Computed values

According to SCAN, hexagonal yttrium telluride YTe (space group P6̄m2, #187) (biaxially strained by +0.75% in the (0001) plane) has a theoretical band gap of 0.00 eV. As measured, unstrained YTe (Fm-3m) has a band gap of 0 eV (a metal, no gap).

At the DFT (PBE) level, orthorhombic CoNi₇Al₈ intermetallic (space group Pmmm, #47) (biaxially strained by +1% in the (001) plane) shows a first-shell Ni bond distance (max.) of 2.516 Å and an out-of-plane strain normal to (001) of -1.172 %.

At the DFT (PBE) level, Ni2PBr (space group P-6m2) shows an E_f of -0.19 eV/atom.

According to MACE-MPA-0 (machine-learned potential), tetragonal WSiC₂ (space group P4̄m2, #115) has a single-crystal elastic constant C44 of 74.27 GPa.

At the WC level, trigonal In₂GaAs₂Sb (space group P3̄m1, #164) (biaxially strained by -2.4% in the (0001) plane) (remark: doubtful) shows a near-Fermi-level density of states (DOS, window half-width ≈ 0.2 eV) of 0.458 states/eV per atom.

At the HSE06@PBE level, Ba2LaNbO6 (space group C2/m) shows a theoretical smallest direct gap of 5.072 eV.

At the DFT (PBE) level, VFeSb (space group F-43m) (remark: without LO-TO splitting) shows a highest-frequency Γ mode without LO–TO splitting of 272 cm^-1.

According to PBE+rVV10L, trigonal Te (uniaxial strain ε = +1.5% along [112̄0]) has a strain-induced change in total energy of 0.534 meV per atom and a σ_uniaxial (tensile > 0) of 0.351 GPa.

At the r2SCAN meta-GGA level, triclinic silver cadmium aluminum telluride AgCd₂AlTe₄ (space group P1, #1) shows an atomic volume of 33.1 Å^3/atom.

According to PW91, rock-salt AlAs (space group Fm3̄m, #225) has a near-Fermi-level density of states (DOS, window half-width ≈ 0.2 eV) of 0.420 states/eV per atom and a mean Fermi velocity ⟨v_F⟩ of 7.194 10⁵ m/s.

According to AM05, cubic ZrLi intermetallic (space group Pm3̄m, #221) (fixed ZrRu cell) has a near-Fermi-level density of states (DOS, window half-width ≈ 0.2 eV) of 1.000 states/eV per atom and a mean Fermi velocity ⟨v_F⟩ of 3.360 10⁵ m/s.

At the DFT (PBEsol) level, NbNO (space group I41md) (+3% biaxial strain in the (001) plane, other dimensions held) shows an avg. NN distance r_NN of 1.941 Å, a minimum first-shell distance around Nb of 1.904 Å and a first-shell Nb bond distance (max.) of 2.110 Å.

According to DFT (PBEsol), TaNbC (space group P3m1) (-3% biaxial strain in the (11-20) plane) has a theoretical band gap of 0.00 eV.

According to HSE06 hybrid DFT, rhombohedral BiFeO3 (space group R3c) has a theoretical smallest direct gap of 3.378 eV and a maximum site-projected spin moment of 4.111 μB. When it is measured, the ordered moment is 4.11 μB (rhombohedrally distorted perovskite, single crystal, for Fe).

According to DFT (PBEsol), a 2D sheet of HSnPO₃ (remark: doubtful) has a b-axis length of 6.139 Å.

According to MACE-MPA-0+D3(BJ) (machine-learned potential), orthorhombic HAlO₂ (space group Pmmn, #59) has a ΔE (vs. Pnma phase) of 56.50 meV per atom.

At the r2SCAN meta-GGA level, orthorhombic rubidium mercury manganese fluoride RbHgMnF₆ (space group Imma, #74) shows a maximum site-projected spin moment of 3.740 μB.

At the DFT (PBEsol) level, WC-type WN (uniaxial strain ε = +0.75% along [112̄0]) shows a near-Fermi-level density of states (DOS, window half-width ≈ 0.2 eV) of 0.489 states/eV per atom, a mean Fermi velocity ⟨v_F⟩ of 7.285 10⁵ m/s, a strain-induced change in total energy of 0.916 meV per atom and a σ_uniaxial (tensile > 0) of 4.087 GPa.

At the r2SCAN meta-GGA level, Li3Ag3Sn2 (space group R3m) (+1% uniaxial strain along [1-100]) shows a near-Fermi-level density of states (DOS, window half-width ≈ 0.2 eV) of 0.246 states/eV per atom, a strain-induced change in total energy of -0.494 meV per atom and a σ_uniaxial (tensile > 0) of -0.221 GPa.

According to DFT-LDA, monoclinic Ni₄B₃ (biaxially strained by -2% in the (001) plane) has a near-Fermi-level density of states (DOS, window half-width ≈ 0.4 eV) of 0.389 states/eV per atom, a strain-induced change in total energy of 10.76 meV per atom and an average in-plane stress (tensile positive) of -10.98 GPa.

At the r2SCAN meta-GGA level, Cu3MnSb2 (space group P4mm) shows a net magnetization of 0.69 μB/atom.

At the r2SCAN meta-GGA level, tetragonal BaPb₃Al₂Nb₂O₁₂ (space group I4mm, #107) (remark: doubtful) shows an electron effective mass m* of 0.45 m_e.

At the r2SCAN meta-GGA level, rhombohedral lithium gallium fluoride LiGaF₄ (space group R3̄m, #166) (remark: doubtful) shows a hole effective mass m_h* harmonically averaged over directions of 2.924 m_e.

According to DFT (PBEsol), Ni3Au (space group Imm2) has an E_f of 0.15 eV/atom.

At the r²SCAN+D3(BJ) level, cubic indium sulfide In₂S (space group Pn3̄m, #224) shows a near-Fermi-level density of states (DOS, window half-width ≈ 0.2 eV) of 0.924 states/eV per atom.

According to SevenNet-l3i5 (machine-learned potential), orthorhombic zirconium cadmium hydride ZrCdH₃ (space group Cmcm, #63) has an E_f of -0.13 eV/atom.

According to GFN1-xTB (tight binding), rhombohedral gallium indium nitride Ga₂InN₃ (space group R3, #146) (uniaxial strain ε = +1.6% along [0001]) has a strain-induced change in total energy of 1.660 meV per atom and a σ_uniaxial (tensile > 0) of 2.333 GPa.

According to PBE+D3(BJ), In2PI (space group R3m) (at 2 GPa) has an atomic volume of 31.0 Å^3/atom.

At the PET-OMat-S (machine-learned potential) level, monoclinic GeBiSbTe₄ (space group C2/m, #12) ((001) biaxial strain, ε_∥ = +2%, ε_⊥ = 0) shows a strain-induced change in total energy of 6.014 meV per atom and an average in-plane stress (tensile positive) of 1.573 GPa.

At the PBE+D3(BJ) level, double perovskite Ba₂ScNbO₆ shows a G_Hill of 95.56 GPa, a VRH Young's modulus of 237.1 GPa, a Hill-averaged Poisson ratio of 0.240, a speed of sound (longitudinal, polycrystalline) of 6.798 km s⁻¹ and a polycrystalline transverse sound velocity of 3.973 km s⁻¹.

At the DFT-LDA level, orthorhombic TiNbMo₂ intermetallic (space group Imm2, #44) (biaxially strained by +0.8% in the (001) plane) shows a near-Fermi-level density of states (DOS, window half-width ≈ 0.2 eV) of 0.885 states/eV per atom.

According to DFT-LDA, h-BN (uniaxial strain ε = +2% along [11̄00]) has an electron effective mass m* of 0.50 m_e.